DFT results

lead(II) zirconate (space group #99), same cell size and shape as PbTiO3 | rev-vdW-DF2 | bulk modulus B 215 GPa [lab value: unstrained PbZrO3 (orthorhombic perovskite, Pbam): bulk modulus = 154 GPa]
lanthanum monoarsenide (space group #194), atoms initially in the NiAs-type arrangement | MACE-MPA-0 (machine-learned potential) | bulk modulus B 64 GPa [lab value: LaAs (Fm-3m): bulk modulus = 92 GPa]
zincblende gallium(III) antimonide (space group #216) | GGA-PBEsol | bulk modulus B 52 GPa [lab value: bulk modulus = 56.3 GPa (zincblende)]
TaTiO4 (space group P-421m) | MACE-MPA-0 (machine-learned potential) | bulk modulus B 194 GPa
CoCu (space group R-3m) | SevenNet-l3i5 (machine-learned potential) | bulk modulus B 201 GPa
CaCdGeP2 (space group #186) | GGA-PBE | bulk modulus B 50 GPa
NbPtSi2 (space group #47) | PET-OMAD-S (machine-learned potential) | bulk modulus B 200 GPa
SiGe (space group R-3m), on the lattice of SiSn | GFN1-xTB (tight binding) | bulk modulus B 46 GPa
cubic caesium lead triiodide | GGA-PBE | bulk modulus B 15 GPa [lab value: CsPbI3 (orthorhombic Pnma): bulk modulus = 27.7 GPa (298 K, synchrotron XRD)]
MgCdAsCl (space group #156) | PET-OMat-S (machine-learned potential) | bulk modulus B 29 GPa
TaNb2CN2 (space group #187) | PET-OMAD-S (machine-learned potential) | bulk modulus B 290 GPa
hexagonal trilithium phosphide | GGA-PBEsol | bulk modulus B 41 GPa [lab value: bulk modulus = 30 GPa (hexagonal Na3As-type, powder, 300 K, XRD pressure-volume data)]
CdAg (space group Pm-3m), on the lattice of MgAg | GGA-PBEsol | bulk modulus B 110 GPa
Cr2Ga (space group #139) | GGA-PBEsol | bulk modulus B 211 GPa
SnHfSi2O8 (space group #47) | MACE-MPA-0 (machine-learned potential) | bulk modulus B 214 GPa
ordered Ta0.5Nb0.5C (space group #187) | PET-OMat-S (machine-learned potential) | bulk modulus B 228 GPa
B2NP (space group #160) | GGA-PBEsol | bulk modulus B 217 GPa
HgZn3S3Se (space group #156) | r²SCAN | bulk modulus B 68 GPa
WMoNi6 (space group P-6m2) | MACE-MPA-0 (machine-learned potential) | bulk modulus B 210 GPa
LaHgAl3 (space group I4mm) | r²SCAN | bulk modulus B 77 GPa
hexagonal vanadium diboride | GGA-PBEsol | bulk modulus B 300 GPa [lab value: bulk modulus = 286 GPa]
CdZnS2 (space group P3m1) | Stillinger-Weber (force field) | bulk modulus B 79 GPa
TiVMnCo (space group #99) | PET-OMat-S (machine-learned potential) | bulk modulus B 185 GPa
BiAsSTe2 (space group #160) | MACE-MPA-0+D3(BJ) (machine-learned potential) | bulk modulus B 17 GPa